First-principles data

Ti5Pd2 (I4/mmm)
functional: mBEEF
remark: doubtful: it includes the strain energy of another functional's geometry
E_form: -0.30 eV/atom

CaZrP₂O₈ (C2/m)
functional: LDA
remark: doubtful
hole effective mass (harmonic mean over directions): 3.304 m_0

Ti8SiC3 (R-3m), +1.2% biaxial strain in the (10-10) plane
functional: PBEsol
atomic volume: 14.7 Å^3/atom

Y₂Cu₂Ga (Cmmm)
functional: SevenNet-0 (machine-learned potential)
compression modulus: 67 GPa

InBPSb (P-4m2)
functional: PBEsol
remark: doubtful
electronic density of states near the Fermi level (within about 0.2 eV): 0.276 states/eV per atom

Ce3Co2Zn2 (C2/m)
functional: PBEsol
E_form: -0.18 eV/atom

FeSnNi6 (P4/mmm)
functional: r2SCAN
magnetic moment per atom: 0.71 Bohr magnetons per atom

nickel ditelluride (R-3m)
functional: HSE06+D3(BJ)
atomic volume: 23.8 Å^3/atom
experiment: NiTe2 (P-3m1): volume = 22.94 Å³/atom (diffraction)

C22H12Se2 (P1)
functional: LDA
remark: doubtful
electron band mass: 2.14 m_0

Ni₄Pt₃ (Imm2), on the lattice of Rh4Pt3
functional: PBEsol
mean nearest-neighbour distance: 2.607 angstrom
average Ni-site bond length (12 nearest neighbors): 2.693 angstrom

K₂TeO₂F₄ (I4/m)
functional: PBEsol
atomic volume: 16.5 Å^3/atom

Hf3ScAs2 (P-4m2)
functional: PBEsol
electronic density of states near the Fermi level (within about 0.2 eV): 0.681 states/eV per atom